Crystal	Symmetry	Method	Remark	Magnetic moment per atom [Bohr magnetons per atom]	measured
Ni2ZrAl	Fm-3m	DFT (PBEsol)	-	0.00	-
FeB-type titanium monoboride	-	r²SCAN0	-	0.00	-
monoclinic MoO2	P21/c	HSEsol	in its own antiferromagnetic order	0.00	-
9R-BaRuO3	R-3m	r²SCAN+D3	-	0.13	BaRuO3 (3C cubic perovskite, Pm-3m): saturation moment per atom = 0.16 μB